Simulation summary

Crystal & Space group & Case & Method & Remark & Result & measured \\
\hline
PbGeSe$_2$ & I4$_1$/amd & - & DFT-LDA & doubtful: the cell and its end members may not have kept one structure & enthalpy of mixing ΔH$_{mix}$ from the I4/mmm end members PbSe and GeSe 50.97 meV/atom & - \\
Ge & - & - & GGA-PBEsol & - & polycrystalline longitudinal sound velocity 4.920 km s⁻¹; shear sound speed (polycrystalline) 2.918 km s⁻¹; Debye temperature from elastic constants 337.5 K & longitudinal speed of sound = 5400 m/s, transverse speed of sound = 3.1 km/s (293 K), Debye temperature = 370 K (diamond structure, approximate value) \\
Zn6P3I2Br & P31m & - & PET-OMAD-S (machine-learned potential) & - & ΔE$_f$ -0.34 eV/atom & - \\
FeNi(11-20) surface & P-6m2 & d$_{slab}$ = 4.9 Å & GGA-PBEsol & - & workfunction 4.38 eV & - \\
AlKF$_4$ & - & film, in (100) orientation,, roughly 7 angstroms thick, using the ordered phase's crystallographic axes, outermost fluorine atoms replaced by chlorine & r²SCAN & - & valence band maximum below the vacuum level 8.07 eV & - \\
W$_2$TaN$_3$(10-10) surface & P-62m & d$_{slab}$ = 4.3 Å & GGA-PBEsol & - & surface energy 2.58 J/m² & - \\
Ga$_3$In$_2$AlSb$_6$ & P31m & - & r²SCAN & - & K$_0$ 48 GPa & - \\
Ge2SSe & Pmc21 & sheet, 3 layers & HSE & - & calculated minimum vertical band gap 1.712 eV & bulk Ge2SSe (alloy, Pnma): smallest direct gap = 1.38 eV (polarised absorption and photoreflectance) \\
Fe$_3$Mn$_2$ & C2/m & - & MEAM (force field) & - & K$_0$ 153 GPa & Fe3Mn2 (alloy, Fm-3m): bulk modulus = 123 GPa (293 K, ultrasonic pulse-echo overlap) \\
GaInPSb & P3m1 & Sn at the Ga position (Sn$_{Ga}$) (next to 4 P), 12.5% Sn substitution & GGA-PBE & doubtful: the moment doesn't fit the electron count, so bands are partly filled on this k-mesh & total spin magnetic moment of the cell 0.534 μ_B; maximum atom-resolved spin moment 0.088 μ_B & - \\
orthorhombic tridymite (SiO$_2$) & C222$_1$ & (110) face, d$_{slab}$ = 13.1 Å & SevenNet-0 (machine-learned potential) & - & surface energy 1.62 J/m² & SiO2 (amorphous): mean surface energy = 0.259 J/m² (296 K, surface in air, HF solution calorimetry) \\
Mo$_3$WS$_7$Te & P3m1 & - & r2SCAN+D3(BJ) & - & calculated largest spacing between adjacent energy levels near the Fermi level 0.405 eV; calculated energy of the lowest unoccupied state relative to the highest occupied state 0.405 eV & - \\
α-TiCl$_3$ & - & Sn at the Ti position (Sn$_{Ti}$), 25% Sn substitution & DFT-LDA & - & N(E) within ~0.4 eV of E$_F$ 0.557 states/eV per atom; electron spin polarization in an energy window around E$_F$ 70.43 %; total spin magnetic moment of the cell 1.965 μ_B; maximum atom-resolved spin moment 1.072 μ_B & - \\
VMoN2 & P-3m1 & neutral Mo-on-V antisite, 36-atom cell & GGA-PBEsol & - & average displacement of first-nearest-neighbor atoms away from the defect site 0.047 Å; maximum host-atom displacement Δr$_{max}$ 0.048 Å & - \\
PtSeTe(11-20) surface & P3m1 & d$_{slab}$ = 9.8 Å & GGA-PBEsol & - & workfunction 4.76 eV & - \\
Cr$_2$Nb$_2$CN & P4mm & - & DFT-LDA & - & ΔE$_f$ -0.71 eV/atom & - \\
Sc$_3$In$_2$N$_5$ & C2/m & - & PET-MAD-S 1.6 (machine-learned potential) & - & Hill-averaged shear modulus G$_H$ 124.8 GPa; Young's modulus (Voigt–Reuss–Hill average) 307.4 GPa; highest phonon frequency at q = 0 for the cell used in the calculation 601.9 cm⁻¹; VRH Poisson's ratio 0.232; polycrystalline longitudinal sound velocity 7.650 km s⁻¹; shear sound speed (polycrystalline) 4.521 km s⁻¹ & - \\
GeSiO4 & Pmn21 & (100) surface, 4.2 Å film & revPBE+D3(BJ) & - & conduction band minimum below the vacuum level 6.90 eV & - \\
scheelite-type HfGeO$_4$(001) surface & - & d$_{slab}$ = 5.2 Å & DFT-LDA & - & calculated VBM–CBM gap 3.33 eV & - \\
Fe$_2$MnSi & Fm-3m & Mg at the Mn position (Mg$_{Mn}$), site fraction 1/8 & GGA-PBEsol & - & unit-cell edge length a 5.532 Å; average distance from the dopant site to its 8 nearest neighbors 2.459 Å; atomic volume change ΔΩ/Ω$_0$ 0.586 % & - \\
AlScO$_3$(11-20) surface & R3m & d$_{slab}$ = 6.4 Å & GGA-PBEsol & - & valence band maximum below the vacuum level 5.71 eV & - \\
NiNaKF$_6$ & F-43m & - & GGA-PBE & - & ΔE$_f$ -2.15 eV/atom & - \\
perovskite ZrBaS$_3$ & Pnma & - & HSE & - & calculated VBM–CBM gap 1.80 eV & band gap = 1.94 eV (powder) \\
In6TeSe3S2 & - & sheet & r2SCAN+D4 & doubtful & valence band maximum below the vacuum level 6.34 eV & - \\